Simulation summary

Within DFT (r2SCAN), diamond cubic Sn (uniaxial strain ∥ [001]: +1.6%) (remark: without LO-TO splitting) is found to have a highest Γ-point phonon frequency of 187 cm⁻¹. As measured, Sn (alpha (diamond cubic), Fd-3m) has a highest zone-centre phonon of 196.7 cm⁻¹ (film, 300 K, Raman mapping).

LuSnAlC2 (space group P-4m2, tetragonal) was studied in PET-OMAD-S (machine-learned potential) (remark: without LO-TO splitting), where its highest Γ-point phonon frequency equals 454 cm⁻¹.

Within PET-OMAD-S (machine-learned potential), ordered InSb0.25P0.75 (space group P-43m, cubic) (remark: without LO-TO splitting) is found to have a highest Γ-point phonon frequency of 297 cm⁻¹.

Pb2SeTe (space group P4/mmm) (+1.5% uniaxial strain along [110], other dimensions held) was studied in DFT (PBE) (remark: without LO-TO splitting), where its highest Γ-point phonon frequency equals 76 cm⁻¹.